DFT results

Within PBEsol, TaNb2TiSi4 (space group Pmm2) is found to have a mean atomic volume of 15.3 Å³/atom.

Within CHGNet 0.3.0+D3(BJ) (machine-learned potential), C4H12Br4FeP (space group F-43m) (at 1.5 GPa) is found to have a mean atomic volume of 12.7 Å³/atom.

Within PBEsol, Al5Fe6Mn (space group Cmmm) (-3% biaxial strain in the (001) plane) is found to have a mean atomic volume of 11.0 Å³/atom.

CN (space group Pnnm) (at 16 GPa) was studied in PET-OMAD-S+D3(BJ) (machine-learned potential), where its mean atomic volume equals 5.8 Å³/atom.

Within PBEsol, Hg2Mg3SeTe4 (space group R3m) is found to have a mean atomic volume of 32.4 Å³/atom.

Within PBEsol, Sr2GeS4 (space group P21/m) is found to have a mean atomic volume of 24.3 Å³/atom.

Within LDA, Pd6FeHf (space group P4/mmm) is found to have a mean atomic volume of 14.4 Å³/atom.

Within PBEsol, NbTaCN (space group R-3m) is found to have a mean atomic volume of 10.8 Å³/atom.

Y2Ga2Ti2N (space group I4/mmm) was studied in r2SCAN, where its mean atomic volume equals 22.2 Å³/atom.

Within r2SCAN, SnIr (space group Pm-3m) is found to have a mean atomic volume of 17.4 Å³/atom. In the lab, SnIr (P63/mmc) shows a volume of 19.05 Å³/atom (diffraction).

Within r²SCAN+D3(BJ), C8H6Se2 (space group P21/c) (at 1 GPa) is found to have a mean atomic volume of 11.2 Å³/atom.

C34H26 (space group P-1) was studied in r²SCAN+D3(BJ) (remark: doubtful: the cell isn't fully relaxed), where its mean atomic volume equals 9.4 Å³/atom. Measurements on it find a volume of 10.18 Å³/atom (293 K, diffraction).

FeMnNi2 (space group Pmm2) was studied in PBEsol, where its mean atomic volume equals 10.7 Å³/atom.

Within r²SCAN+D3(BJ), C2Cl4N3P (space group Cmcm) is found to have a mean atomic volume of 19.3 Å³/atom.

Sn4Rh (space group P3121) (at 0.5 GPa) was studied in PET-OMAD-S (machine-learned potential), where its mean atomic volume equals 22.6 Å³/atom.

Within r²SCAN+rVV10, PdCo3Ge4 (space group C2/m) is found to have a mean atomic volume of 13.6 Å³/atom.

C4H5N3O2 (space group P1) (-1% uniaxial strain along [010]) was studied in r²SCAN+D3(BJ), where its mean atomic volume equals 9.2 Å³/atom. Experimentally, unstrained C4H5N3O2 (P1) has a volume of 9.69 Å³/atom (105 K, diffraction).

Hg2SeTe (space group P3m1) was studied in PET-OMAD-S (machine-learned potential), where its mean atomic volume equals 31.7 Å³/atom.

Within PBEsol, zinc-blende beryllium monosulfide (space group F-43m) (+2% biaxial strain in the (001) plane) is found to have a mean atomic volume of 14.5 Å³/atom.

AgPt2Ru3 (space group Cm) (-1% biaxial strain in the (001) plane) was studied in PBEsol, where its mean atomic volume equals 14.2 Å³/atom.

Within MACE-MPA-0 (machine-learned potential), Ga4CaO7 (space group C2/c) (+1.6% uniaxial strain along [100]) is found to have a mean atomic volume of 14.2 Å³/atom. When unstrained Ga4CaO7 (C2/c) is measured, the volume is 13.36 Å³/atom (diffraction).

Zn2HgMgS3Se (space group Cm) was studied in HSE06, where its mean atomic volume equals 22.9 Å³/atom.

Within r²SCAN+rVV10, Ge4Zn2O4Br3Cl (space group P1) (at 4 GPa) is found to have a mean atomic volume of 16.7 Å³/atom.

GaIn2KI4 (space group P2/m) was studied in r2SCAN, where its mean atomic volume equals 41.5 Å³/atom.

Mg3Ti5 (space group Cmmm) was studied in PET-OMAD-S (machine-learned potential), where its mean atomic volume equals 17.8 Å³/atom.

Within HSE06, BiYBa4O8 (space group Cmmm) is found to have a mean atomic volume of 17.6 Å³/atom.

PdCo (space group Pnma) was studied in r2SCAN, where its mean atomic volume equals 13.1 Å³/atom.

BiCd2PO6 (space group Cmc21) was studied in MACE-MPA-0 (machine-learned potential), where its mean atomic volume equals 14.0 Å³/atom.

Within r2SCAN, zinc antimonate (ZnSb2O6) (space group C2/m) (at 20 GPa) is found to have a mean atomic volume of 10.7 Å³/atom. Measurements on ZnSb2O6 (P42/mnm) at ambient pressure find a volume of 11.19 Å³/atom (diffraction).

C4H6O2Se2 (space group P-1) was studied in r²SCAN+D3(BJ), where its mean atomic volume equals 11.4 Å³/atom.

Within EAM (force field), Pd2W3 (space group I4/mmm) (+1% biaxial strain in the (110) plane) is found to have a mean atomic volume of 17.0 Å³/atom.

SrCaTi4O10 (space group P1) (-1% biaxial strain in the (100) plane) was studied in HSE06, where its mean atomic volume equals 12.9 Å³/atom.